| compound | space group | case | method | remark | result | experimental value |
|---|---|---|---|---|---|---|
| La3Hf2ScGa6 | Cmmm, no. 65 | - | PBEsol | doubtful: it relaxed to a cell whose proportions differ from the given one's by over 8% | density of states within about 0.4 eV of the Fermi energy 0.736 states/eV per atom; maximum zone-centre vibrational frequency of the computational cell 220.8 cm⁻¹; energy of mixing ΔE_mix (reference states: LaScGa2 and LaHfGa2, both in space group P4/mmm) 0.215 meV per atom | - |
| NbRuNiCu | P-1, no. 2 | - | r2SCAN | - | density of states within about 0.4 eV of the Fermi energy 0.389 states/eV per atom | - |
| ordered FeSi0.5Ge0.5 | P4/mmm, no. 123 | - | PBEsol | - | density of states within about 0.4 eV of the Fermi energy 0.578 states/eV per atom; maximum zone-centre vibrational frequency of the computational cell 350.6 cm⁻¹; energy of mixing ΔE_mix (reference states: FeSi and FeGe, both in space group Pm-3m) 38.01 meV per atom | - |
| ordered TiSi0.75Ge0.25 | Cm, no. 8 | - | LDA | - | density of states within about 0.4 eV of the Fermi energy 0.446 states/eV per atom; energy of mixing ΔE_mix (reference states: TiSi and TiGe, both in space group Cmcm) 6.448 meV per atom | - |
| ordered ReS0.5Te1.5 | P-3m1, no. 164 | - | HSE06 | - | density of states within about 0.4 eV of the Fermi energy 0.627 states/eV per atom | - |
| In2Ga2NP2As | Pmm2 | - | OFR2 | - | density of states within about 0.4 eV of the Fermi energy 0.037 states/eV per atom; energy of mixing ΔE_mix (reference states: In4NP2As and Ga4NP2As, both in space group Pmm2) 44.83 meV per atom | - |
| PdPtS4 | P2/m | - | rVV10 | - | density of states within about 0.4 eV of the Fermi energy 0.270 states/eV per atom; maximum zone-centre vibrational frequency of the computational cell 321.0 cm⁻¹; energy of mixing ΔE_mix (reference states: PdS2 and PtS2, both in space group P-3m1) 2.290 meV per atom | - |
| Ti2AlAg | P4/mmm, no. 123 | - | HSE06 | - | density of states within about 0.4 eV of the Fermi energy 0.846 states/eV per atom; maximum zone-centre vibrational frequency of the computational cell 304.3 cm⁻¹; energy of mixing ΔE_mix (reference states: TiAl and TiAg, both in space group P4/mmm) 1.638 meV per atom | - |
| HfNbPd | P4/nmm | - | LDA | - | density of states within about 0.4 eV of the Fermi energy 0.770 states/eV per atom | - |
| ordered In0.5Ga0.5As | P4/nmm, no. 129 | - | r2SCAN+SOC | doubtful | density of states within about 0.4 eV of the Fermi energy 0.341 states/eV per atom | - |
| Hf3Nb5Ru4 | I4/mmm, no. 139 | - | r2SCAN+D3(BJ)-ATM+SOC | - | density of states within about 0.4 eV of the Fermi energy 0.704 states/eV per atom | - |
| TiVWCo | Imm2, no. 44 | - | HSE06 | - | density of states within about 0.4 eV of the Fermi energy 0.390 states/eV per atom | - |
| BaMg2AuAg | Fmm2 | - | r2SCAN+SOC | - | density of states within about 0.4 eV of the Fermi energy 0.500 states/eV per atom | - |
| Zr4CuPdAs6 | I-42m | - | HSE06 | - | density of states within about 0.4 eV of the Fermi energy 0.306 states/eV per atom | - |
| Ta2CSeS | Cm | - | r2SCAN+rVV10 | - | density of states within about 0.4 eV of the Fermi energy 0.216 states/eV per atom | - |
| La6As2SbBi3 | C2/m, no. 12 | external pressure of 6 GPa | PBEsol | - | density of states within about 0.4 eV of the Fermi energy 0.248 states/eV per atom | - |
| Sc2O | Fddd, no. 70 | - | r2SCAN+D3(BJ)-ATM | - | density of states within about 0.4 eV of the Fermi energy 0.608 states/eV per atom | - |
| MnB2 (manganese diboride) | P63/mmc, no. 194 | - | AM05 | - | density of states within about 0.4 eV of the Fermi energy 0.623 states/eV per atom; electron spin polarization in an energy window around EF 33.97 %; largest atomic spin magnetic moment 0.701 μB | MnB2 (P6/mmm): ordered moment 2.6 μB (powder, for Mn, neutron diffraction) |
| ZrMo3S6Te2 | P3m1, no. 156 | - | rev-vdW-DF2 | - | density of states within about 0.4 eV of the Fermi energy 0.244 states/eV per atom; largest atomic spin magnetic moment 0.005 μB | - |
| BaPtGaSn2 | Fmm2 | - | rSCAN | - | density of states within about 0.4 eV of the Fermi energy 0.347 states/eV per atom | - |
| PdPtTe10 | P-1 | - | BEEF-vdW | - | density of states within about 0.4 eV of the Fermi energy 0.459 states/eV per atom; energy of mixing ΔE_mix (reference states: PtTe5 and PdTe5, both in space group C2/m) -0.134 meV per atom | - |
| ordered FeAl0.75Ga0.25Ge | I4mm, no. 107 | - | PBEsol+SOC | - | density of states within about 0.4 eV of the Fermi energy 0.630 states/eV per atom | - |
| Li3CoNi5Ge3 | Imm2, no. 44 | - | r2SCAN | - | density of states within about 0.4 eV of the Fermi energy 0.551 states/eV per atom; maximum zone-centre vibrational frequency of the computational cell 482.8 cm⁻¹; energy of mixing ΔE_mix (reference states: LiCo2Ge and LiNi2Ge, both in space group Fm-3m) 1.286 meV per atom | - |
| Y2Rh4GaB3C2 | Amm2, no. 38 | - | PBEsol | - | density of states within about 0.4 eV of the Fermi energy 0.395 states/eV per atom; maximum zone-centre vibrational frequency of the computational cell 1230 cm⁻¹ | - |